DFT results

crystal	space group	case	observed	method	remark	result
MnFe14Si	Cmmm	+2.25% uniaxial strain along [100], other dimensions held	-	SOGGA	-	computed band gap Eg 0.00 eV
Sn4CuPt3Ba2	P-4m2	uniaxially strained by +3% along [001]	-	HSE06	-	computed band gap Eg 0.00 eV
Ni7Ca3SiGe	R-3m	R-3m atomic arrangement with 100% mixed pairs	-	r2SCAN+rVV10	-	ΔHf -0.33 eV atom⁻¹
Mo3WS8	Imm2	-	-	rVV10	-	computed smallest valence-to-conduction band gap at the same k-point 1.436 eV
RhHfP	Pnma	(001) plane strained biaxially by +3%	-	HSE03	-	strain energy 30.57 meV atom⁻¹; avg. in-plane stress (+ = tension) 10.40 GPa
TaSnTiS6	P3m1	uniaxially strained by +1% along [11-20]	-	HSE06+D3(BJ)	-	computed band gap Eg 0.00 eV
AlIn3ScN5	Imm2	-	-	PBEsol	without LO-TO splitting	highest Γ-point phonon frequency 652 cm-1
Ga6AsBi5	C222	-	-	LDA	-	computed band gap Eg 0.00 eV
Cu3Al2Ni	Pmmm	-	-	LDA	-	density of states within about 0.2 eV of the Fermi energy 0.289 states/eV per atom
Ag3SbTe4	C2/m	-	-	r2SCAN	-	density of states within about 0.2 eV of the Fermi energy 0.407 states/eV per atom
ZrBaP2	R-3m	-	-	PET-MAD-S 1.6 (machine-learned potential)	-	volume 25.0 Å3/atom
Sn2YLaSb2O12	P31m	(0001) plane strained biaxially by +2.25%	-	TPSS	-	average electron effective mass 0.49 m_e
Ga5Al3Ca2	P2	-	-	HSE12+SOC	-	density of states within about 0.2 eV of the Fermi energy 0.119 states/eV per atom
C14H8Se2	P2_1/c	-	-	HSE06+D3	-	shortest center-to-vertex distance in the Se coordination polyhedron 1.873 Å; maximum distance from Se to its first-shell neighbors 1.877 Å
AgSbS2	R-3m	-	AgSbS2 (C2/c): volume = 23.17 Å³/atom (diffraction)	PET-OMat-S (machine-learned potential)	-	volume 21.5 Å3/atom
AuZnAs	P63mc	-	-	HSE06	doubtful: it includes the strain energy of another functional's geometry	ΔHf -0.12 eV atom⁻¹
Ga3AlPAs3	P3m1	-	-	r2SCAN	-	VRH shear modulus G 47.92 GPa; modulus of elasticity (Hill average) 119.0 GPa; single-crystal elastic constant C11 146.8 GPa; single-crystal elastic constant C12 48.67 GPa; single-crystal elastic constant C13 31.62 GPa
In2AgPt3	P4/mmm	-	-	PBEsol	doubtful	R at 589 nm 53.95 %; imaginary refractive index (589 nm) 3.145
Au2CdGeTe4	I-42m	-	-	LDA	-	density of states within about 0.2 eV of the Fermi energy 0.146 states/eV per atom
TaSnSe2	P63/mmc	-	-	HSE06	-	ΔHf -0.71 eV atom⁻¹
InNiZrLi	P-43m	-	-	optB86b-vdW	-	density of states within about 0.4 eV of the Fermi energy 0.546 states/eV per atom
NbOBrI2	C2/m	(010) plane strained biaxially by +0.5%	-	r2SCAN+D3(BJ)	-	volume 29.7 Å3/atom
CrCa2O3Br	P4/nmm	-	-	MGGAC	not the ground state	magnetic moment 0.43 μB/atom
MnH2	I4/mmm	at 10 GPa	-	r2SCAN	not the ground state	density of states within about 0.4 eV of the Fermi energy 0.335 states/eV per atom; highest spin moment of any atom 2.890 Bohr magnetons